Computed values

1. ScCuSi (P-62m, hexagonal): HSE06 hybrid DFT theoretical band gap Eg 0.00 eV
2. MgTe (Fm-3m, cubic): B1WC theoretical band gap Eg 1.25 eV; vs experiment: MgTe (phase not stated): band gap 3.49 eV
3. Nb2Se (P4/nmm): PBEsol+DMFT theoretical band gap Eg 0.00 eV
4. M-type YTaO4, at 4.5 GPa: HSE06 hybrid DFT theoretical band gap Eg 5.74 eV; vs experiment: YTaO4 (C2/c) at ambient pressure: optical gap 5.0 eV (single crystal, absorption edge from Tauc plots of polarized transmittance)
5. Ba2CaRuS6 (I4/m, tetragonal): r2SCAN meta-GGA theoretical band gap Eg 0.18 eV
6. PtCd3 (Pmmm, orthorhombic), on the lattice of PtAu3: HISS theoretical band gap Eg 0.00 eV
7. anti-ReO3 Cu3N, +2.25% biaxial strain in the (001) plane, other dimensions held: HISS theoretical band gap Eg 1.42 eV; vs experiment: unstrained Cu3N (anti-ReO3, Pm-3m): optical gap 1.92 eV (UV-vis absorption)
8. Na2Pd3 (C2/m, monoclinic): HISS theoretical band gap Eg 0.00 eV
9. TlAt (Fm-3m, cubic): DD-r²SCANH theoretical band gap Eg 2.67 eV
10. CaAg2GeS4 (I222, orthorhombic): evGW0@r²SCAN theoretical band gap Eg 1.39 eV
11. Sc2InAlN4 (Cmmm, orthorhombic), -3% biaxial strain in the (100) plane, other dimensions held: r²SCAN0 theoretical band gap Eg 2.90 eV
12. Ta4W (R-3m): HSE06 hybrid DFT theoretical band gap Eg 0.00 eV
13. AuSnSb (P3m1): HSE12s theoretical band gap Eg 0.00 eV
14. Pt2AgAu (P2/m), -1% biaxial strain in the (001) plane: DFT (PBEsol) theoretical band gap Eg 0.00 eV
15. MgCdZn2Te4 (R3m, rhombohedral): HSE06 hybrid DFT theoretical band gap Eg 1.86 eV
16. KAuI2 (P63/mmc): r2SCAN meta-GGA theoretical band gap Eg 3.42 eV